FeSi-type ruthenium monosilicide, +3% [001] uniaxial strain, lateral dimensions fixed / r²SCAN / energy relative to the unstrained cell 10.62 meV/atom / uniaxial stress, positive in tension 8.281 GPa
CsRbPb2I6 (space group Pmn21, No. 31) / MACE-MPA-0 (machine-learned potential) / shear modulus (Hill average) 4.82 GPa / Young's modulus (Hill average) 12.53 GPa / highest zone-centre vibration of the computed cell 127.0 cm⁻¹ / energy of mixing from CsPbI3 and RbPbI3 in the Pnma structure -0.166 meV/atom / Poisson's ratio (Hill average) 0.299 / longitudinal speed of sound in a polycrystal 1.857 km/s
Ta3NbCN3 (space group Pm, No. 6) / r²SCAN / formation energy -1.10 eV/atom
Ti2Sn3C5 (space group P3m1, No. 156) / PET-MAD-S 1.6 (machine-learned potential) / shear modulus (Hill average) 72.01 GPa / Young's modulus (Hill average) 184.6 GPa / elastic constant C11 264.0 GPa / elastic constant C12 109.2 GPa / elastic constant C13 93.31 GPa / elastic constant C33 178.1 GPa
HfTiCu (space group I4mm, No. 107), [100] axis strained uniaxially by +1.5% / r²SCAN / density of states within about 0.2 eV of the Fermi level 0.524 states/eV per atom / mean Fermi velocity 3.393 10⁵ m/s / energy relative to the unstrained cell 1.597 meV/atom / uniaxial stress, positive in tension 1.997 GPa
delafossite PdCoO2 (space group R-3m), +1.5% uniaxial strain along [1-100] / HSE (remark: without LO-TO splitting) / highest zone-center phonon 751 cm-1 [measured: unstrained PdCoO2 (delafossite, R-3m): highest zone-centre phonon = 730 cm⁻¹ (single crystal)]
La2Ni3Ge (space group P-6m2, No. 187), (0001) in-plane biaxial strain of -1% / HISS+SOC / calculated band gap 0.00 eV
YPdLi4 (space group F-43m) / LDA / density of states within about 0.2 eV of the Fermi level 0.856 states/eV per atom
CsVN2 (space group Fd-3m, No. 227) / GGA-PBEsol / highest zone-centre vibration of the computed cell 1036 cm⁻¹
BaPdO3 (space group P6322, No. 182) / PBEsol+DMFT / calculated band gap 2.71 eV
BaNi3Li2 (space group P6/mmm, No. 191), lattice fixed to that of BaNi3Zn2 / rev-vdW-DF2 / density of states within about 0.2 eV of the Fermi level 0.424 states/eV per atom / largest spin moment on one atom 0.000 μB
ZnInAlS4 (space group I-4, No. 82), (100) in-plane biaxial strain of -1.5% / r²SCAN / lowest optical phonon at the zone centre (negative if imaginary) 91.52 cm⁻¹ / mean electronic relative permittivity 5.148 / long-wavelength refractive index (mean over directions) 2.269
LaY2In (space group P4/mmm, No. 123) / r²SCAN / resistivity times mean free path, ρλ (in the basal plane) 14.24 10⁻¹⁶ Ω m² / resistivity times mean free path, ρλ (along c) 19.12 10⁻¹⁶ Ω m²
SrCaMgS3 (space group C2/c) / AK13 / calculated smallest direct gap 4.573 eV
Zn5GaSn (space group P4/mmm, No. 123) / AM05 / volume 17.5 Å³/atom
Ti2Mo2S5Se3 (space group P3m1) / rVV10 (remark: without LO-TO splitting) / highest zone-center phonon 413 cm-1
Cd4SSe3 (space group P3m1) / MS-PBEl (remark: doubtful: it includes the strain energy of another functional's geometry) / formation energy -0.58 eV/atom
iridium, (111) in-plane biaxial strain of -0.8% / GGA-PBEsol / density of states within about 0.2 eV of the Fermi level 0.895 states/eV per atom / mean Fermi velocity 8.000 10⁵ m/s / Drude plasma energy (mean over directions) 10.86 eV / Drude plasma energy (in the basal plane) 10.84 eV / Drude plasma energy (along c) 10.88 eV / resistivity times mean free path, ρλ (mean over directions) 3.665 10⁻¹⁶ Ω m² [measured: Ir (Fm-3m): product of resistivity and mean free path = 3.8 10⁻¹⁶ Ω m² (film, 295 K, by Fuchs' model, Fuchs-Sondheimer fit of resistivity against thickness)]
MgMo2Se4 (space group Fd-3m, No. 227) / HISS (remark: not the ground state) / calculated band gap 1.80 eV
Ba2OsBiO6 (space group R-3) / rev-vdW-DF2 (remark: not the ground state) / calculated band gap 0.26 eV
MgBeSi2As4 (space group I-4, No. 82) / GGA-PBEsol / calculated band gap 1.05 eV
O1-nickel(IV) oxide / r2SCAN+rVV10 / calculated band gap 1.26 eV
TiAl2 (space group P6/mmm, No. 191) / PET-OMat-S (machine-learned potential) / formation energy -0.32 eV/atom
RbMgAuS2 (space group Cmme, No. 67) / vdW-DF-C09 / formation energy -1.17 eV/atom